Computed values

formula, symmetry, system, theory, remark, result, observed
MnZn3, P63/mmc, +1% uniaxial strain along [1-100], GGA-PBEsol, -, unit-cell parameter a 5.390 Å; unit-cell parameter c 4.257 Å; density ρ 7.843 g/cm^3; ⟨d_NN⟩ 2.623 Å; minimum first-shell coordination distance d_min of Mn 2.620 Å; d_max from Mn to its first coordination shell 2.701 Å, "unstrained MnZn3 (ε', Ni3Sn type, P63/mmc): a = 2.75 Å (hcp subcell, metastable quenched phase)"
Mg3Sb2, P-3m1, -, GGA-PBEsol, -, atomic volume 26.2 Å³ per atom, volume 26.18 Å³/atom (diffraction)
orthorhombic scandium sesquioxide, "Pna2₁, no. 33", -, GGA-PBEsol, -, ΔE_f -3.55 eV per atom, Sc2O3 (Ia-3): formation enthalpy -1909.9 kJ/mol (298 K)
tetragonal Ga₂SbBi, "P4mm, no. 99", -, PET-OMat-S (machine-learned potential), doubtful: it includes the strain energy of another functional's geometry, ΔE_f 0.07 eV per atom, -